First-principles data

BeP2 [P2_1/c, monoclinic] was studied in r²SCAN, where its formation enthalpy equals -0.39 eV atom⁻¹.
Within r²SCAN, Mg6SiO8 [Fm-3m, cubic] is found to have a formation enthalpy of -2.98 eV atom⁻¹.
Within r²SCAN, Ca3Ag5 [P-62m, hexagonal] is found to have a formation enthalpy of -0.26 eV atom⁻¹.
BeIn2SiN4 [I-42m, tetragonal] was studied in r²SCAN, where its formation enthalpy equals -0.55 eV atom⁻¹.
CuAlTeSe [Cc, monoclinic] was studied in r²SCAN, where its formation enthalpy equals -0.57 eV atom⁻¹.
Within r²SCAN+U, CuAl2O4 [I41/amd] is found to have a formation enthalpy of -2.62 eV atom⁻¹. When CuAl2O4 (Fd-3m) is measured, the formation enthalpy is -2.701 eV/atom (powder, DSC of the reaction with CO).
ThTe [Pm-3m, cubic] was studied in r²SCAN+rVV10, where its formation enthalpy equals -1.28 eV atom⁻¹.
Ta4Al2C [Fd-3m, cubic] was studied in r²SCAN, where its formation enthalpy equals -0.43 eV atom⁻¹.
Within r²SCAN, BaGa2O4 [P2_1, monoclinic] is found to have a formation enthalpy of -2.45 eV atom⁻¹.
Tl2MgSnS4 [I-42m, tetragonal] was studied in r²SCAN, where its formation enthalpy equals -0.78 eV atom⁻¹.
Within r²SCAN, Ta11PdSi24 [C2, monoclinic] is found to have a formation enthalpy of -0.40 eV atom⁻¹.
Within r²SCAN, Ba4O3(OH)2 [P-3m1, trigonal] is found to have a formation enthalpy of -2.35 eV atom⁻¹.
Within r²SCAN+rVV10, Nb2IrTe6 [P-31m, trigonal] (NSP calculation) is found to have a formation enthalpy of -0.33 eV atom⁻¹.
TmCu4Ge2 [P4_2/mnm, tetragonal] was studied in r²SCAN, where its formation enthalpy equals -0.35 eV atom⁻¹.
Na3VO4 [Pmn2_1, orthorhombic] was studied in r²SCAN, where its formation enthalpy equals -2.34 eV atom⁻¹. In experiments on Na3VO4 (phase not stated), the formation enthalpy is -1756 kJ/mol (hexagonal).
TbMgSb [I4/mmm, tetragonal] was studied in r²SCAN+rVV10, where its formation enthalpy equals -0.89 eV atom⁻¹.